Computed values

We ran PBEsol on the (100) surface of V3Ru4Ni (space group I4/mmm) (4.2 Å film) and found that its N(E) within ~0.2 eV of EF is 1.411 states/eV per atom.
When the (1 1 0) face of Al4PdSi (space group I41/amd) (4.2 Å thick layer) is calculated with TM (remark: doubtful: it includes the strain energy of another functional's geometry), the surface formation energy is 1.35 J/m2.
We ran r²SCAN on Cd substituting for Mg in MgTiZn6 (space group P4/mmm) (1 in 4) and found that its N(E) within ~0.4 eV of EF is 0.489 states/eV per atom.
We ran PBEsol on the (110) surface of BaCaZnAs2 (space group Cmc21) (8.4 Å film) and found that its electron affinity χ is 1.91 eV.
When a (110) film of Zn2CuRu (thickness ~8 Å, Ni replacing the outermost Cu atoms) is calculated with HSE06, the E_vac − EF is 4.53 eV.
When the (110) surface of Sc2NiAl (space group P4/mmm) (9.1 Å film) is calculated with r²SCAN, the N(E) within ~0.2 eV of EF is 0.775 states/eV per atom.
As measured, VMoO5 (P4/n) has an optical gap of 0.9 eV (direct allowed plot, lower of two edges, photoacoustic spectroscopy). We ran HSE06 on vanadyl molybdate (space group P4/n) (remark: doubtful) and found that its theoretical largest gap near EF is 2.463 eV.
When v_{Nb} (q = 0) (site 1 of 3) in Nb3Ti4 (space group P21/m) (periodic cell with 28 atoms) is calculated with r²SCAN, the N(E) within ~0.4 eV of EF is 1.387 states/eV per atom.
Experiment gives CuBC4N4 (P-43m) a = 5.431 Å (X-ray diffraction) and a density of 1.94 g/cm³ (experimental density, not X-ray). When CuBC4N4 (space group P-43m) is calculated with HSE06, the unit cell dimension a is 5.441 Å, the calculated density is 1.839 g cm⁻³, the mean NN distance is 1.277 Å and the Cu–neighbour distance averaged over the 4 closest atoms is 1.977 Å.
When NbZr2Se6 (space group C2/m) is calculated with r2SCAN+D3(BJ), the N(E) within ~0.2 eV of EF is 0.363 states/eV per atom.
We ran LDA on v_{Sb} (q = 0) in Nb2CSb (space group R-3m) (supercell size: 28 atoms, reference: pure elements) (remark: doubtful: it includes the strain energy of another functional's geometry) and found that its formation enthalpy is 2.51 eV.
When S_{N} in C3N (space group Cmmm) (6.25% S doping) is calculated with HSE06+D3(BJ) (remark: doubtful: the moment doesn't fit the electron count, so bands are partly filled on this k-mesh), the theoretical E_LUMO − E_HOMO is 0.000 eV, the net magnetic moment of the simulation cell (spin only) is 0.796 μ_B and the largest atomic spin magnetic moment is 0.436 μ_B.
We ran r²SCAN on Zn3S2Se (space group P63mc) and found that its unit cell dimension a is 3.870 Å and its c-axis length is 19.07 Å.
We ran r²SCAN on the (1 1 0) face of ordered In0.6Ga0.4Te (space group I4/mmm) (9.1 Å thick layer) (remark: doubtful: the k-mesh, or the interpolation on it, may be too coarse) and found that its N(E) within ~0.2 eV of EF is 0.401 states/eV per atom.
We ran MACE-MPA-0 (machine-learned potential) on Y3Ca3P3TeS2 (space group Cm) and found that its bulk modulus B is 61 GPa.
When a (110) film of Pd2Sc3Mg (thickness ~12 Å, Li replacing the outermost Mg atoms) is calculated with GAM, the E_vac − EF is 3.33 eV.
We ran r2SCAN+SOC on In_{Al} (site 5 of 7) in Al3Cu (space group P-3m1) (8.33% In doping) and found that its N(E) within ~0.4 eV of EF is 0.335 states/eV per atom.
We ran PBEsol on Ti3SiO (space group Cmcm) (remark: without LO-TO splitting) and found that its top zone-centre optical mode is 527 1/cm.
We ran HSEsol on Co3Ir3WNb (space group Amm2) and found that its N(E) within ~0.4 eV of EF is 0.282 states/eV per atom, its spin polarisation near the Fermi level is 4.93 % and its largest atomic spin magnetic moment is 1.755 μ_B.
When RuOsP4 (space group P2/m) is calculated with HSEsol+SOC, the theoretical direct band gap is 1.755 eV and the hole effective mass (harmonic mean over directions) is 0.332 m_e.
We ran r2SCAN+rVV10 on the (0 1 0) face of dicobalt diphosphate (space group P21/c) (4.8 Å thick layer) (remark: not the ground state) and found that its E_vac − E_VBM is 6.40 eV.
When Ag8SbAsP (space group C2) is calculated with PBEsol, the mean atomic volume is 18.4 Å³/atom.
We ran MS-B86bl on a sheet of Nb5Se2 (space group I4/mmm) (1L) and found that its N(E) within ~0.2 eV of EF is 0.778 states/eV per atom.
We ran mBEEF on the (1 0 0) face of Al2Ag2Ba (space group I4/mmm) (8.9 Å thick layer) and found that its E_vac − EF is 3.25 eV.